Simulation summary

| Formula | Symmetry | Case | experiment | Method | Remark | Result |
|---|---|---|---|---|---|---|
| TaNbN | P31m | - | - | r²SCAN | - | average volume per atom 13.4 Å3/atom |
| trigonal Mo₂W | P3̄m1, #164 | (101̄0) facet, 3.8 Å thick film | - | r²SCAN | - | mean density of states in a window of roughly ±0.2 eV centred on E_F 0.938 states/eV per atom |
| CdP2 | I4122 | Cu substituting for Cd, 1 in 8 | undoped CdP2 (P43212): band gap 2.02 eV (single crystal, 293 K) | r²SCAN | - | calculated max. energy gap near E_F 0.974 eV; calculated HOMO-LUMO energy gap ΔE_HL 0.000 eV |
| monoclinic O₄SiTi | P2, #3 | - | - | DFT-LDA | - | average volume per atom 14.1 Å3/atom |
| TaNbAl6 | C2/m | Sn substituting for Al (site 3 of 7), 4.17% Sn | - | GGA-PBE | - | mean density of states in a window of roughly ±0.4 eV centred on E_F 0.187 states/eV per atom |
| tetragonal PW | I4₁md, #109 | - | - | r²SCAN | - | mean density of states in a window of roughly ±0.2 eV centred on E_F 0.497 states/eV per atom; mean carrier speed at the Fermi energy 5.056 10⁵ m/s |
| tetragonal MoTa₂W₂ | I4mm, #107 | niobium at the tantalum position (next to 4 Mo, 5 Ta and 5 W), doped with 25% niobium and biaxially strained by +3% in the (001) plane | - | GGA-PBE | - | a-axis lattice constant 3.319 Å; lattice constant c 15.78 Å; average nearest-neighbor distance at the 14-coordinate dopant site 3.018 Å; relative change in volume per atom -0.058 % |
| monoclinic Al₃GaN₄ | Pm, #6 | - | - | GGA-PBE | - | mass per unit volume 3.931 g/cc; mean nearest-neighbour (NN) spacing 1.908 Å; a-axis lattice constant 5.082 Å; length of lattice vector b 3.150 Å; lattice constant c 5.454 Å; β (conventional cell) 90.04 deg |
| hexagonal PbS₂Ta | P6₃/mmc, #194 | neutral tantalum self-interstitial, vs. pure elements, 32 atoms/cell | - | PET-OMat-S (machine-learned potential) | - | E_form 2.28 eV |
| trigonal MoS₃SeW | P3m1, #156 | - | - | PBE+D3(BJ) | - | a-axis lattice constant 3.181 Å; lattice constant c 24.51 Å |
| trigonal CoNi₂ | P3̄m1, #164 | - | - | r²SCAN | - | net magnetic moment μ 1.06 μB/atom |
| CTa | - | thin (001)-oriented layer, ~11 Å thick, outermost Ta replaced by Nb | - | GGA-PBEsol | - | mean nearest-neighbour (NN) spacing 2.173 Å; separation of the outermost nuclei along the surface normal 8.953 Å; shortest interatomic distance between a substituted site and the remainder of the film 2.095 Å |
| monoclinic Hf₂S₂SeTe | Pm, #6 | atomically thin sheet, 2-layer | - | r2SCAN+D3(BJ) | - | mean nearest-neighbour (NN) spacing 2.611 Å; separation of the outermost nuclei along the surface normal 9.543 Å; average interlayer spacing 6.306 Å |
| rhombohedral AlGaNP | R3m, #160 | (112̄0) facet, 10.3 Å thick film | - | DFT-LDA | doubtful: it includes the strain energy of another functional's geometry | surface energy per unit area 0.54 J m⁻² |
| monoclinic S₃SeW₂ | Cm, #8 | atomically thin sheet, 1-layer slab | - | rev-vdW-DF2 | - | cleavage energy 0.37 J m⁻² |
| monoclinic Se₄SnZr | C2/m, #12 | atomically thin sheet, 2-layer | - | DFT-LDA | - | calculated electronic band gap 0.00 eV |